{"compound": "tetragonal Ti2CN", "space_group": "P4/mmm, tetragonal", "method": "SevenNet-l3i5 (machine-learned potential)", "volume [Å³/atom]": 10.0}
{"compound": "hexagonal GST147", "system": "+2.4% biaxial strain in the (0001) plane", "method": "r2SCAN+rVV10", "volume [Å³/atom]": 32.3}
{"compound": "α-argentic fluoride", "system": "-1% uniaxial strain along [100]", "experiment": "unstrained AgF2 (Pbca): volume 13.80 Å³/atom (diffraction)", "method": "r2SCAN+D3(BJ)", "volume [Å³/atom]": 13.6}
{"compound": "orthorhombic In2BSbAs2", "space_group": "Imm2, orthorhombic", "system": "-2.25% biaxial strain in the (001) plane", "method": "DFT-PBEsol", "volume [Å³/atom]": 23.6}
{"compound": "hexagonal Pt2Ge", "space_group": "P6_3/mmc, hexagonal", "method": "DFT-PBEsol", "volume [Å³/atom]": 15.4}
{"compound": "orthorhombic caesium peroxide", "space_group": "Immm, orthorhombic", "system": "+2% biaxial strain in the (100) plane", "experiment": "unstrained CsO (Immm): volume 26.11 Å³/atom (diffraction)", "method": "PET-MAD-S 1.6 (machine-learned potential)", "volume [Å³/atom]": 26.8}
{"compound": "Cd4SeTe3", "space_group": "Pmm2", "method": "DFT-PBE", "volume [Å³/atom]": 34.5}
{"compound": "Nb3WO8", "space_group": "P2/m", "system": "at 5 GPa", "method": "DFT-PBE", "volume [Å³/atom]": 11.6}